Calculated properties

Compound; Symmetry; Case; Method; Result; expt.
Mg₄SSe₂Te; R3m; -; vdW-DF-C09; theoretical direct gap E_g,dir 1.570 eV; -
GaScAl₂N₄; I4̄m2; -; v2-sregTM; theoretical direct gap E_g,dir 2.246 eV; -
BaBiLiSSe₂; Cmcm; -; HSE06 hybrid DFT; theoretical direct gap E_g,dir 2.203 eV; -
HgZn₆S₇; R3m; -; r2SCAN meta-GGA; theoretical direct gap E_g,dir 1.379 eV; -
GeSi₆C₇; Imm2; -; TASK; theoretical direct gap E_g,dir 1.887 eV; -
CsNa2SbSe4; I-42m; +0.8% uniaxial strain along [100]; DFT (PBEsol); theoretical direct gap E_g,dir 1.517 eV; -
Cu₂CdHfSe₄; I4̄2m; +1% [001] uniaxial strain; DFT (PBEsol); theoretical direct gap E_g,dir 1.052 eV; -
GaAl₂BN₄; P2/m; -; HSE06 hybrid DFT; theoretical direct gap E_g,dir 3.501 eV; -
Sn4Ge4SeSTe6; P-1; -; LAK; theoretical direct gap E_g,dir 0.183 eV; -
Li₃BiO₄; I4/mmm; -; HSE06 hybrid DFT; theoretical direct gap E_g,dir 2.696 eV; -
Cu₂HgSnSe₂S₂; Fmm2; +1.6% equibiaxial strain in (001); mBJ; theoretical direct gap E_g,dir 0.212 eV; -
Ga₄Al₃As₇; R3; -; DFT (PBEsol); theoretical direct gap E_g,dir 1.052 eV; -
LaAlP₂O₆; R3̄m; in the unit cell of LaAlB₂O₆; HSE06 hybrid DFT; theoretical direct gap E_g,dir 4.883 eV; -
C₂₆H₁₀F₂N₄S₂; P1̄; under 4 GPa pressure; HSE06+D3; theoretical direct gap E_g,dir 0.967 eV; -
Rb₂CsNbO₄; I4̄2m; [001], [100] shear strain component = +3%; evGW0@r2SCAN; theoretical direct gap E_g,dir 5.466 eV; -
Al₅As₄Sb; Imm2; +3.6% equibiaxial strain in (001); HSE06 hybrid DFT; "theoretical direct gap E_g,dir 1.646 eV; strain-induced change in total energy 20.44 meV per atom; ⟨σ_∥⟩ (tension positive) 3.639 GPa"; -
ScInAl2N4; P3m1; -2% uniaxial strain along [0001]; DFT (PBEsol); theoretical direct gap E_g,dir 1.790 eV; -
C₄H₈N₂O₃; P2₁; under 3 GPa pressure; r2SCAN+D3(BJ); theoretical direct gap E_g,dir 4.900 eV; -
CsY2TlS4; P-6m2; -; DSH; theoretical direct gap E_g,dir 3.923 eV; -
B₅PAs₃Sb; R3m; -0.5% equibiaxial strain in (0001); HSE06 hybrid DFT; theoretical direct gap E_g,dir 2.348 eV; -
CTe₂; Ibam; starting from the Ibam structure; HSE06 hybrid DFT; theoretical direct gap E_g,dir 0.635 eV; -
RbLaSe₂; R3̄m; -; evGW@r2SCAN; theoretical direct gap E_g,dir 4.407 eV; -
Pb₃P₂Se₆; P3̄; -1% [11̄00] uniaxial strain; SCAN0; theoretical direct gap E_g,dir 2.686 eV; -
C₄H₄O₂; P2₁; biaxially strained by +3% in the (001) plane, cell otherwise fixed; evGW@r2SCAN; theoretical direct gap E_g,dir 8.221 eV; -
V2S5; Pmmn; -; B3PW91; "theoretical direct gap E_g,dir 1.811 eV; median energy of optical excitations 4.028 eV"; -
ZrMoWO₈; Cm; under 12 GPa pressure; evGW@r2SCAN; theoretical direct gap E_g,dir 5.415 eV; -
NaAgCdSeS; P3m1; -1.5% [11̄00] uniaxial strain; LAK; theoretical direct gap E_g,dir 0.429 eV; -
Cd₃CaO₄; Cmmm; biaxially strained by +1% in the (001) plane, cell otherwise fixed; TASK; theoretical direct gap E_g,dir 1.438 eV; -
C₈H₁₀N₂O₆; P1; -; PBEsol+D3(BJ); theoretical direct gap E_g,dir 2.750 eV; -
Ge2SSe; Pmn21; +1.6% biaxial strain in the (010) plane; MS2; theoretical direct gap E_g,dir 1.464 eV; unstrained Ge2SSe (alloy, Pnma): smallest direct gap 1.38 eV (polarised absorption and photoreflectance)
Au₂ScInS₄; P222₁; -; DFT-LDA; theoretical direct gap E_g,dir 1.242 eV; -
C₄H₇BrINTe₂; Cc; -; LAK; theoretical direct gap E_g,dir 2.290 eV; -